Calculated properties

With r²SCAN, we obtain for In5AlN6 (space group R3) a cell length a of 6.009 Å, a cell length c of 16.79 Å, a mass density of 6.502 g/cm³ and a nearest-neighbor distance averaged over all atoms of 2.043 Å.

Calculations on CdSiBr6 (space group R-3) with r²SCAN yield a cell length a of 6.527 Å, a cell length c of 17.75 Å, a mass density of 4.717 g/cm³ and a nearest-neighbor distance averaged over all atoms of 2.471 Å.

Calculations on ordered In0.5Ga0.5As0.5Sb0.5 (space group P4mm) (-0.75% biaxial strain in the (001) plane) with r²SCAN yield a cell length a of 3.833 Å, a cell length c of 7.003 Å, a mass density of 6.154 g/cm³, a nearest-neighbor distance averaged over all atoms of 2.657 Å, a min. Ga–1NN distance of 2.717 Å and a d_max from Ga to its first coordination shell of 2.751 Å.

Calculations on Na2CaHfTe4 (space group P2/m) (at 6 GPa) with HSE yield a cell length a of 7.304 Å, a unit cell dimension b of 4.140 Å, a cell length c of 7.394 Å, a mass density of 6.057 g/cm³, a nearest-neighbor distance averaged over all atoms of 2.920 Å and a min. Hf–1NN distance of 2.844 Å.

With r²SCAN, we obtain for BaPt2As (space group I-42d) (at 1.5 GPa) a cell length a of 5.183 Å, a cell length c of 16.14 Å, a mass density of 9.227 g/cm³, a nearest-neighbor distance averaged over all atoms of 2.663 Å, a min. As–1NN distance of 2.401 Å and a d_max from As to its first coordination shell of 2.401 Å.

With HSE, we obtain for Al7As2Sb5 (space group R3m) (-1% uniaxial strain along [11-20]) a cell length a of 4.267 Å, a cell length c of 73.31 Å, a mass density of 4.111 g/cm³, a nearest-neighbor distance averaged over all atoms of 2.573 Å, a min. As–1NN distance of 2.469 Å and a d_max from As to its first coordination shell of 2.568 Å.

With r²SCAN+D3(BJ), we obtain for ordered Hf0.5Zr0.5S1.25Te0.75 (space group Pm) a cell length a of 6.487 Å, a unit cell dimension b of 3.718 Å, a cell length c of 13.04 Å, a mass density of 5.732 g/cm³, a nearest-neighbor distance averaged over all atoms of 2.629 Å and a β (conventional cell) of 94.24 degrees.

With r²SCAN, we obtain for TiIr (space group Cmmm) a cell length a of 5.934 Å, a unit cell dimension b of 6.848 Å, a cell length c of 2.922 Å, a mass density of 13.43 g/cm³, a nearest-neighbor distance averaged over all atoms of 2.656 Å and a minimum distance from Ir to any other atom of 2.656 Å.

Calculations on Al2PSb (space group P3m1) with r²SCAN yield a cell length a of 4.101 Å, a cell length c of 6.789 Å, a mass density of 3.470 g/cm³, a nearest-neighbor distance averaged over all atoms of 2.454 Å, a min. P–1NN distance of 2.380 Å and a d_max from P to its first coordination shell of 2.465 Å.

With r²SCAN, we obtain for ordered In0.5Ga0.5Se (space group R-3m) a cell length a of 4.049 Å, a mass density of 5.974 g/cm³ and a nearest-neighbor distance averaged over all atoms of 2.847 Å.

When LuTaO4 (P2/c) is measured, a = 5.237, b = 5.424, c = 5.058 Å (M'-type fergusonite, P2/a, ceramic, P2/a setting, powder XRD, on the paper's own axes). When LuTaO4 (phase not stated) is measured, the density is 9.75 g/cm³. Calculations on M'-lutetium tantalate with r²SCAN yield a cell length a of 5.055 Å, a unit cell dimension b of 5.426 Å, a cell length c of 5.232 Å, a mass density of 9.771 g/cm³, a nearest-neighbor distance averaged over all atoms of 1.965 Å and a β (conventional cell) of 96.04 degrees.

Calculations on Sn5SSe3Te (space group R3m) with r²SCAN yield a cell length a of 4.262 Å, a cell length c of 53.80 Å, a mass density of 5.828 g/cm³, a nearest-neighbor distance averaged over all atoms of 2.896 Å, a min. Se–1NN distance of 2.880 Å and a d_max from Se to its first coordination shell of 3.206 Å.